At the rVV10 level, Zr2S3Se (P3m1, no. 156) shows a mean atomic volume of 23.8 Å³/atom.
According to vdW-DF2, Sn2GeSi (P-4m2, no. 115) has a heat of formation of 0.11 eV per atom.
According to SevenNet-l3i5+D3(BJ) (machine-learned potential), Mg3H4O5 (P-3m1, no. 164) (uniaxially strained by -1% along [1-100]) has a strain energy of 0.407 meV/atom and an axial stress under uniaxial loading (tensile positive) of -1.585 GPa.
According to r²SCAN, Ni3Sn2Sb2 (C2/m, no. 12) (under uniaxial strain of +3% in the [001] direction, other dimensions fixed) has a density of electronic states g(E) within roughly 0.2 eV on either side of the Fermi level of 0.415 states/eV per atom, a strain energy of 7.870 meV/atom and an axial stress under uniaxial loading (tensile positive) of 4.365 GPa.
According to PBE, Pb2ScNbO6 (PSN) (Amm2, no. 38) (lattice parameters set to Pb2InNbO6 values) has a computed band gap of 2.80 eV. In experiments on unstrained Pb2ScNbO6 (alloy, Pm-3m), the band gap is 3.2 eV (optical absorption edge).
According to PBEsol, AgHg2GaO4 (P2/m, no. 10) has a crystal density of 9.368 g cm⁻³, a mean nearest-neighbor separation of 2.036 Å, a lattice parameter a of 6.171 Å, a lattice parameter b of 3.150 Å, a unit-cell parameter c of 6.287 Å and a ∠(a, c) of the conventional cell of 111.2 deg.
At the PBEsol level, K2MgC2O6 (R-3m, no. 166) shows a heat of formation of -1.97 eV per atom.
According to r²SCAN, ZrTiSi2 (Pmmm) has a mean atomic volume of 16.2 Å³/atom.
According to Tersoff (force field), GaN (gallium mononitride) ((10-10)-plane biaxial strain: +1.6%) (remark: without LO-TO splitting) has a highest Γ-point phonon frequency of 771 cm^-1. As measured, unstrained GaN (P63mc) has a highest zone-centre phonon of 692 cm⁻¹ (300 K, inelastic x-ray scattering).
At the PBE+D3(BJ) level, Ga5Al3Se8 (P3m1, no. 156) (sheared by +1.12% between the [1-100] and [0001] axes) shows a mean nearest-neighbor separation of 2.468 Å, a shortest Al–X distance (X in the first shell) of 2.457 Å and a distance from aluminum to the furthest atom in its first coordination sphere of 2.496 Å.
According to PBE, TaNbMn2Ru4 (R-3m, no. 166) ((0001)-plane biaxial strain: -1%) has a strain along the (0001) plane normal of 0.777 %.
According to SevenNet-l3i5 (machine-learned potential), stannite-type copper iron tin selenide ((001)-plane biaxial strain: +1%) has a mean atomic volume of 23.6 Å³/atom.
According to rev-vdW-DF2, WPtSe4 (Pmn21) has a computed band gap of 0.00 eV.
At the CHGNet 0.3.0 (machine-learned potential) level, WGeO4 (Pmn21, no. 31) (remark: doubtful: it relaxed to a cell whose proportions differ from the given one's by over 8%) shows a modulus of rigidity (Hill average) of 51.16 GPa, a VRH-averaged elastic modulus E of 138.2 GPa, an isotropic Poisson ratio (VRH) of 0.350, a longitudinal wave speed cL in a polycrystal of 5.278 km s⁻¹, a transverse sound velocity vt of the polycrystalline aggregate of 2.533 km s⁻¹ and a ΘD (elastic) of 379.9 K.
At the PBEsol level, K2TaNbO6 (P4/mmm, no. 123) ((110)-plane biaxial strain: +0.5%) shows a lattice parameter a of 3.991 Å, a unit-cell parameter c of 8.016 Å, a crystal density of 5.826 g cm⁻³, a mean nearest-neighbor separation of 2.160 Å, a shortest K–X distance (X in the first shell) of 2.811 Å and a distance from potassium to the furthest atom in its first coordination sphere of 2.835 Å.
According to rev-vdW-DF2, MoReSe3Te (P3m1) (at 1.5 GPa) has a volumetric strain of -3.712 %.